[r²SCAN] GaZnZr4 (space group No. 97): density of states within about 0.4 eV of the Fermi level = 0.918 states/eV per atom
[PET-OMAD-S (machine-learned potential)] TlSe-type InKS2: volume = 24.8 Å³/atom [measured: InKS2 (C2/c): volume = 27.91 Å³/atom (diffraction)]
[LDA] MgPtPdAg (space group Pmmm), neutral Pt vacancy, 32-atom cell: density of states within about 0.4 eV of the Fermi level = 0.398 states/eV per atom
[PBEsol] Ga2IrCr(110) surface (space group No. 225), 6.4 Å thin film: surface energy = 1.44 J/m2
[HSE12] L12 Ru3Nb, Zr incorporated on the Ru sublattice (ZrRu), 1 out of 24: density of states within about 0.4 eV of the Fermi level = 0.738 states/eV per atom
[HSE06] Sn5AlZr10 (space group No. 38), two widely spaced dopants: density of states within about 0.4 eV of the Fermi level = 0.435 states/eV per atom
[AM05] MoZrN2 (space group No. 157), neutral Mo vacancy (VMo) (6-fold site), 36-atom supercell, referenced to the pure elements (remark: doubtful: it includes the strain energy of another functional's geometry): formation energy = 4.16 eV
[HSE06] HfCaO3(11-20) surface (space group No. 148), 11.0 Å thin film: electron affinity = 1.73 eV